DFT results

Formula; Space group; System; Functional; Remark; Highest optical phonon frequency at Γ [cm^-1]; measured
CaO; -; biaxially strained by +1.6% in the (111) plane, cell otherwise fixed; r2SCAN+D3(BJ)-ATM; without LO-TO splitting; 268; unstrained CaO (Fm-3m): highest zone-centre phonon = 311 cm⁻¹
tetragonal CuPt4; No. 87; (001) biaxial strain, ε = -1.6%; MEAM (force field); without LO-TO splitting; 179; -
orthorhombic SeO2; No. 26; [010] axis strained uniaxially by +2%; rVV10; "doubtful: it relaxed to a cell whose proportions differ from the given one's by over 8%; without LO-TO splitting"; 854; -
MgLaNi2P2; P-3m1; -; PBEsol; without LO-TO splitting; 326; -
monoclinic Sr2CdO2Br2; No. 12; -; r²SCAN; without LO-TO splitting; 566; -
Sc2Zr2CoNiZn2; I4mm; at 8 GPa; PBEsol; without LO-TO splitting; 284; -
trigonal In2AlN2P; No. 156; -; r²SCAN; without LO-TO splitting; 747; -
RuCu3; P-6m2; -; MACE-MPA-0 (machine-learned potential); without LO-TO splitting; 224; -
tetragonal Ba2HfO4; No. 139; -; PBEsol; without LO-TO splitting; 541; -
D03 Fe3Ge; -; (110) biaxial strain, ε = +3%; PBEsol; without LO-TO splitting; 272; -
Hf2SnSb3; P-4m2; +0.75% biaxial strain in the (100) plane; PET-OMAD-S (machine-learned potential); without LO-TO splitting; 197; -
monoclinic In5P2As3; No. 5; -; r²SCAN; without LO-TO splitting; 319; -